First-principles data

MnGeO4 (Cmmm, orthorhombic) was studied in PBE, where its harmonic average of the effective mass of holes over crystal directions equals 1.623 m₀ and its highest spin magnetic moment among all atomic sites equals 2.614 Bohr magnetons.
In experiments on unstrained SnSe2 (CdI2 type (C6), P-3m1), the band gap is 1.0 eV (indirect). Within HSE06@PBE, 1T-SnSe2 (P-3m1) (+1.5% uniaxial strain along [11-20], other dimensions held) is found to have a calculated E_gap of 0.84 eV.
Measurements on LiInO2 (I41/amd) find an optical gap of 4.0 eV (from a Tauc plot, at an unstated temperature, by diffuse reflectance, on a powder). LiInO2 (I4_1/amd, tetragonal) (+2.4% biaxial strain in the (001) plane, other dimensions held) was studied in HSE06@PBE, where its calculated E_gap equals 2.97 eV.
Sb2Se2Te (R3m, rhombohedral) was studied in PBE0 (remark: doubtful: the step to a band edge, which was taken from another method's bands, may not hold here), where its calculated direct band gap equals 0.669 eV.
Within PBE, Sn2GePb (Pmm2) (+2.4% shear strain between [010] and [001]) is found to have an electronic DOS in a window of about ±0.2 eV centered on the Fermi energy of 0.132 states/eV per atom.
BAlAs2 (P-3m1, trigonal) was studied in r2SCAN, where its lowest optical-branch frequency at the BZ center (negative for an imaginary mode) equals -260.9 1/cm.
When GaSe (phase not stated) is measured, the band gap is 2.13 eV. GaSe (C2/m, monoclinic) was studied in r2SCAN+D3(BJ), where its calculated E_gap equals 1.06 eV.
A sheet of TaTe2 was studied in SCAN, where its lowest optical-branch frequency at the BZ center (negative for an imaginary mode) equals 109.5 1/cm.